Computed values

When zinc-blende ZnSe in F-43m is calculated with Stillinger-Weber (force field), the volume is 23 Å³/atom. In the lab, ZnSe (F-43m) shows a volume of 22.55 Å³/atom (diffraction).